{"formula": "rhombohedral Hf2B", "sg": "#160", "xc": "vdW-DF2", "volume [Å³ per atom]": 17}
{"formula": "CdInSbTe", "sg": "R3m", "xc": "r²SCAN", "volume [Å³ per atom]": 35}
{"formula": "trigonal Cd2Be2SSe3", "sg": "#156", "xc": "PBEsol", "volume [Å³ per atom]": 21}
{"formula": "rhombohedral Sn5S2Se2Te", "sg": "#160", "xc": "r²SCAN", "volume [Å³ per atom]": 28}
{"formula": "tetragonal TiC", "sg": "#139", "xc": "PBEsol", "volume [Å³ per atom]": 10, "measured": "TiC (Fm-3m): volume 10.13 Å³/atom (diffraction)"}
{"formula": "tetragonal BaLa2Ag3", "sg": "#123", "xc": "r²SCAN", "volume [Å³ per atom]": 30}
{"formula": "monoclinic Sb2O2Se", "sg": "#11", "xc": "r2SCAN+D4", "volume [Å³ per atom]": 23}
{"formula": "MoNi3", "sg": "P63/mmc", "xc": "rSCAN", "volume [Å³ per atom]": 12, "measured": "MoNi3 (Pmmn): volume 11.90 Å³/atom (diffraction)"}
{"formula": "tetragonal PdSi", "sg": "#129", "xc": "TM", "volume [Å³ per atom]": 14, "measured": "PdSi (Pnma): volume 14.51 Å³/atom (diffraction)"}
{"formula": "SiO2", "sg": "C2", "case": "-0.8% biaxial strain in the (010) plane", "xc": "r²SCAN", "volume [Å³ per atom]": 15, "measured": "unstrained SiO2 (P3121): volume 12.56 Å³/atom (diffraction)"}
{"formula": "CaRhSi", "sg": "P4/nmm", "xc": "vdW-DF-cx", "volume [Å³ per atom]": 19}
{"formula": "tetragonal LaNiPdAs2", "sg": "#119", "xc": "r²SCAN", "volume [Å³ per atom]": 18}
{"formula": "rhombohedral Pb4CdS4Se", "sg": "#160", "xc": "r2SCAN+rVV10", "volume [Å³ per atom]": 25}
{"formula": "tetragonal GaAl3P2Sb2", "sg": "#115", "case": "under uniaxial strain of +1% in the [001] direction", "xc": "MS-B86bl", "volume [Å³ per atom]": 25}
{"formula": "tetragonal SrMg2Bi2", "sg": "#139", "case": "-2% (001) biaxial strain", "xc": "PBEsol", "volume [Å³ per atom]": 29}
{"formula": "cubic ZrSi", "sg": "#225", "xc": "optPBE-vdW", "volume [Å³ per atom]": 20, "measured": "ZrSi (Cmcm): volume 17.49 Å³/atom (diffraction)"}